According to DFT (r2SCAN), a V₃Ir contact on InAlAs₂ (110) has an interfacial energy γ of 1.35 J m-2.
At the DFT (r2SCAN) level, Ni2IrGa (P4/mmm) shows a size of the Ir NMR quadrupolar coupling C_Q of 365 MHz and an Ir NQR frequency ν_NQR (highest line) of 183 MHz.
At the r2SCAN with HSE06 band edges level, N substituting for O in BiInO₃ (bismuth indate) (Pna2₁) (site 4a at 0.05 0.61 0.46) shows a classical barrier for nonradiative electron capture in the 0 charge state of 1.93 eV.
At the r2SCAN shifted to the HSE06 gap level, CsF₅ (P6₃/mmc) shows a calculated absorption onset relative to the band gap of 0.62 eV.
At the DFT (r2SCAN) level, CeYCu2O2Se2 (P4mm) shows a Bader volume averaged over Ce sites of 18.3 Å3, a Bader volume averaged over Y sites of 13.8 Å3, a Bader volume averaged over Cu sites of 13.4 Å3, a Bader volume averaged over O sites of 12.7 Å3 and a Bader volume averaged over Se sites of 26.0 Å3.
According to DFT (r2SCAN), IrPdZnAl (P4mm) has an electric field gradient V_zz at Ir of 3.06 ×10²¹ V/m², an asymmetry parameter of the electric field gradient at Ir of 0.00, a size of the Ir NMR quadrupolar coupling C_Q of 60.4 MHz and an Ir NQR frequency ν_NQR (highest line) of 30.2 MHz.
According to DFT (r2SCAN), KMnP (P4/nmm) has a largest spin-wave velocity of 35 km/s.
As measured, Ag2GeS3 (Cmc21) has a smallest direct gap of 2.13 eV (powder, UV-vis diffuse reflectance). At the G0W0 from PBE level, Ag₂GeS₃ (Cmc2₁) (on the r2SCAN structure) shows a calculated minimum direct energy gap of 1.77 eV.